First-principles data

We ran HSE06 on InS (P3m1, #156) and found that its calculated E_gap is 1.0 eV. As measured, InS (Pnnm) has a band gap of 1.9 eV (single crystal, 300 K, optical measurements).
We ran vdW-DF3-opt2 on BeCaRh (P4/nmm, #129) and found that its volume per atom is 18 Å^3/atom.
We ran r²SCAN on O4S3Y4 (Amm2, #38) and found that its crystal density is 4.61 g/cc, its energy above the lowest-energy combination of other phases is 27 meV atom⁻¹ and its cohesive energy is 6.51 eV per atom.
We ran PBEsol, with HSE06's band energies on T2-MgAl2C2 (P-3m1) and found that its product of the hole mobility and the 3/2 power of the relative DOS effective mass is 360 cm² V⁻¹ s⁻¹ and its μ_h ⊥ c (tetragonal, trigonal or hexagonal) is 24 cm² V⁻¹ s⁻¹.
When BaO2Zn (P3_121, #152) is calculated with PBE0, the DFT-PBE0 energy gap E_g is 4.65 eV.
We ran r²SCAN on Ge2Sr (Pnma, #62) and found that its electronic contribution to the dielectric constant from r2SCAN is 13.23.
We ran r2SCAN+rVV10 on In2SiTe6 (C2/c, #15) and found that its volume per atom is 37 Å^3/atom.
We ran r2SCANh on GeO8Ti3 (Amm2, #38) and found that its volume per atom is 10 Å^3/atom.
When sodalite-type Al6Ca4O12Te is calculated with r2SCANh, the calculated minimum direct energy gap is 4.26 eV, the crystal density is 2.79 g/cc and the energy above the lowest-energy combination of other phases is -3 meV atom⁻¹.
When AsCuGeTe (R3m, #160) is calculated with r²SCAN, the rigidity modulus is 22 GPa and the E-modulus is 59 GPa.
We ran HSE06 on Ga4GeSb2Te (I-42m, #121) and found that its smallest HSE06 direct gap between the first and second conduction bands near the band edge (up to 5 eV) is 0.43 eV.
We ran Boltzmann equation in r2SCAN on Ag6MnTaSe8 (F-43m) (remark: without scattering by spins) and found that its ratio of maximum to minimum directional lattice thermal conductivity at 300 K from the Boltzmann transport equation with the r2SCAN functional is 1.00, its smallest eigenvalue of the κ_L tensor at 300 K (r2SCAN-BTE) is 0.95 W/(m K) and its mean phonon thermal conductivity at 300 K calculated with the r2SCAN functional is 0.946 W/(m K).
We ran r²SCAN on Be2PbSiAs4 (I-4) and found that its rigidity modulus is 48 GPa and its E-modulus is 118 GPa.
When Li(C2H3N)(BF4) (P2_1/c, #14) is calculated with r2SCAN, from the elastic constants, the longitudinal sound velocity v_l (polycrystalline average) is 3.01 km/s, the transverse elastic wave velocity v_t of the polycrystalline material is 1.81 km/s and the Θ_D (elastic) is 260 K.
We ran r²SCAN on Ag2Ga2S3Te (C2, #5) and found that its r2SCAN-BTE κ_l ∥ a at 300 K is 0.67 W/(m K), its κ_ph(300 K) parallel to b from the Peierls–Boltzmann equation at the r²SCAN level is 0.56 W/(m K), its κ_L along c at 300 K (r2SCAN-BTE) is 0.69 W/(m K), its r2SCAN BTE mean free path Λ_50 at 50% thermal conductivity accumulation at 300 K is 6.3 nm, its r2SCAN-BTE orientationally averaged lattice thermal conductivity at 300 K in the isotopically pure limit is 0.64 W/(m K) and its 4ph scattering rate Γ_4ph normalised by the total rate for heat-carrying modes at 300 K (BTE with r2SCAN force constants) is 23.8 %.
When Ti2MoIr (Fm-3m) is calculated with Ziman's formula (on r2SCAN's electron-phonon coupling, with PBEsol's spin-orbit correction), the temperature coefficient of the phonon-limited resistivity at 300 K (r2SCAN, with any spin-orbit correction) is 0.384 % per K.